formula, symmetry, theory, result, observed
F₆FrMn₂, Imma, DFT-HSE06, max abs(m) in Mn atomic spheres 4.13 Bohr magnetons; max abs(m) in F atomic spheres 0.10 Bohr magnetons, -
FeI₂ (ferrous iodide), C2/m, DFT-HSE06, max abs(m) in Fe atomic spheres 3.64 Bohr magnetons, FeI2 (P-3m1): ordered moment 3.7 μB (for Fe)
Cu₅O₁₂P₂, P2₁/c, DFT-HSE06, max abs(m) in Cu atomic spheres 0.75 Bohr magnetons; max abs(m) in O atomic spheres 0.22 Bohr magnetons, -
La₈O₂₁Pd₄, P6₃cm, DFT-HSE06, max abs(m) in O atomic spheres 0.28 Bohr magnetons; max abs(m) in Pd atomic spheres 0.15 Bohr magnetons, -
CaMn5O7, P21/m, DFT-HSE06, max abs(m) in Mn atomic spheres 4.17 Bohr magnetons, -
RbTeF6, R-3m, DFT-HSE06, max abs(m) in Te atomic spheres 0.15 Bohr magnetons; max abs(m) in F atomic spheres 0.12 Bohr magnetons, -
Cs2NaNiCl6, P-3m1, DFT-HSE06, max abs(m) in Ni atomic spheres 1.28 Bohr magnetons, -
Cu₂F₈In, I422, DFT-HSE06, max abs(m) in Cu atomic spheres 0.82 Bohr magnetons, -
Ni₃SSe₃V, R3m, DFT-HSE06, max abs(m) in Ni atomic spheres 0.94 Bohr magnetons; max abs(m) in V atomic spheres 0.13 Bohr magnetons, -
Cl₈Hg₂NiTl₂, C2/m, DFT-HSE06, max abs(m) in Ni atomic spheres 1.69 Bohr magnetons, -
AgNi6S8, R-3, DFT-HSE06, max abs(m) in Ni atomic spheres 0.78 Bohr magnetons, -
ordered Cs₁.₅Li₀.₅CuBr₄, P3̄m1, DFT-HSE06, max abs(m) in Cu atomic spheres 0.64 Bohr magnetons, -
T′-type La326, -, DFT-HSE06, max abs(m) in Ni atomic spheres 1.42 Bohr magnetons, -
AgCl₆LiRh, P3̄1c, DFT-HSE06, max abs(m) in Rh atomic spheres 0.56 Bohr magnetons, -
GeO₄Rh, Cmmm, DFT-HSE06, max abs(m) in Rh atomic spheres 0.56 Bohr magnetons; max abs(m) in O atomic spheres 0.12 Bohr magnetons, -
Ba₄O₁₂Sn₃Sr, Im3̄m, DFT-HSE06, max abs(m) in O atomic spheres 0.40 Bohr magnetons, -